| crystal | space group | system | experimental value | functional | atomic volume [A^3/atom] |
|---|---|---|---|---|---|
| TeMoSe₆ | Pmm2 | - | - | PET-MAD-S 1.6 (machine-learned potential) | 33.6 |
| GeSiO4 | Pmmm | - | - | PBEsol | 8.6 |
| CoPdNiSi6 | Imm2 | - | - | r2SCAN | 13.6 |
| Au₃Co₃Fe₂ | P4̄m2 | - | - | SevenNet-0 (machine-learned potential) | 14.0 |
| Ga₂AlN₃ | Imm2 | (001)-plane biaxial strain: +1% | - | PET-OMat-S (machine-learned potential) | 11.5 |
| NbN | P6₃mc | - | NbN (Fm-3m): volume = 10.52 Å³/atom (diffraction) | PW91 | 13.5 |
| BaS₂ | I4/mmm | - | BaS2 (C2/c): volume = 29.04 Å³/atom (diffraction) | SevenNet-l3i5+D3(BJ) (machine-learned potential) | 27.0 |
| Nb2CSi | Pmmn | at 12 GPa | - | PBE | 13.4 |